Simulation summary

Q: What does r²SCAN+rVV10 give for Th₂NbN₃ (Immm)?
A: The ΔHf is -1.62 eV atom⁻¹.

Q: What does DFT-r2SCAN give for Mg2VN3 (Cmc21) (temperature: 300, grain: 20)?
A: The κL along c at room temperature (r2SCAN-BTE) is 36.50 W m-1 K-1.

Q: What does DFT-HSE06 give for YBi₂O₄I (P4/mmm)?
A: The computed energy band gap is 2.18 eV.

Task: estimate the DFT-r2SCAN result for PtAlSi (F4̄3m).
Answer: ΔHf -0.80 eV atom⁻¹

Task: estimate the at 0 K, the Pockels tensor result for CsAgIBr (Cmcm).
Answer: max. clamped EO coefficient rij 0.00 pm/V, maximum clamped EO figure of merit n³r/εr (εr in the field direction) 0.00 pm/V and clamped Pockels figure of merit n³r maximised over direction 0.0 pm/V

Q: What does DFT-r2SCAN give for Ho2AgBiO6 (R3) (remark: 4f moments left out)?
A: The total magnetic moment per atom is 0.00 μB/atom.

Q: What does r²SCAN+rVV10 give for ZnSb₂ (Pna2₁)?
A: The ρ_calc is 5.58 g/cm^3, the ΔE vs. competing phases is 11 meV/atom and the E_coh is 2.47 eV atom⁻¹.

Q: What does DFT-r2SCAN give for Ca2ReOs3 (P63/mmc) (remark: the magnetic order is undecided)?
A: The total magnetic moment per atom is 0.12 μB/atom.

Task: estimate the DFT-PBEsol result for CaLaHg₄ (P6/mmm).
Answer: logarithmically averaged phonon energy ħω_log 5.6 meV, defect-free London length λL 59 nm, superconducting coherence length in the clean limit 737 nm and λep⟨(ħω)²⟩ 36 meV²

Task: estimate the DFT-r2SCAN result for CaBeAs2 (I4/mmm).
Answer: flat-surface solar absorptance 50 %, plasmonic figure of merit −ε′/ε″ at 633 nm 0.00, reflectance at 633 nm 46 %, T_vis (daylight, 10 nm thick film) 70 %, reflectivity difference ΔR between polarisations at λ = 633 nm 25 points and average interband ε2 from 800 to 2500 nm 5.6

Task: estimate the DFT-r2SCAN result for Na₄Sn₄(C₂O₄)₃F₆ (P1̄).
Answer: average volume per atom 13.8 Å³/atom
Experiment gives it a volume of 14.02 Å³/atom (302 K, diffraction).

Q: What does DFT-r2SCAN give for Li₃Pd (Fm3̄m)?
A: The average volume per atom is 14.5 Å³/atom.
Experiment gives Li3Pd (Fm-3m) a volume of 14.80 Å³/atom (diffraction).